SrCd3GeS6 (Cc) by DFT-r2SCAN -> mean atomic volume 26 Å³ per atom
Ti10Cd2PbB16 (P3m1) by DFT-r2SCAN -> mean atomic volume 11 Å³ per atom
tetragonal Cu6Al19Se32 (P-4) by DFT-r2SCAN -> mean atomic volume 24 Å³ per atom
triclinic Mn2Co11Pt7 (P-1) by DFT-r2SCAN -> mean atomic volume 13 Å³ per atom
PdGaSn (F-43m) by DFT-PBEsol -> mean atomic volume 20 Å³ per atom
rhombohedral ZnSCl2 (R3) by DFT-r2SCAN -> mean atomic volume 29 Å³ per atom
monoclinic K15In7Ir8O30 (Cm) by DFT-r2SCAN -> mean atomic volume 14 Å³ per atom
orthorhombic Sr2IrGa (Amm2) by DFT-r2SCAN -> mean atomic volume 28 Å³ per atom
orthorhombic NiPd3Si4 (Pmc2_1) by DFT-r2SCAN -> mean atomic volume 14 Å³ per atom
trigonal Sc2WO6 (P321) by DFT-r2SCAN -> mean atomic volume 12 Å³ per atom
Fe6Al2C (Fm-3m) by DFT-r2SCAN -> mean atomic volume 12 Å³ per atom
Cu3MoAsSe3 (Cm) by DFT-r2SCAN -> mean atomic volume 21 Å³ per atom
hcp Mg (P63/mmc) by DFT-PBEsol -> mean atomic volume 23 Å³ per atom; vs experiment: volume 23.79 Å³/atom (diffraction)
rhombohedral Bi2Sb2Te3 (R-3m) by r²SCAN+D4 -> mean atomic volume 34 Å³ per atom
orthorhombic dimolybdenum phosphide (Pnma) by DFT-r2SCAN -> mean atomic volume 15 Å³ per atom
Ga2TiO5 (Pnma) by DFT-r2SCAN -> mean atomic volume 11 Å³ per atom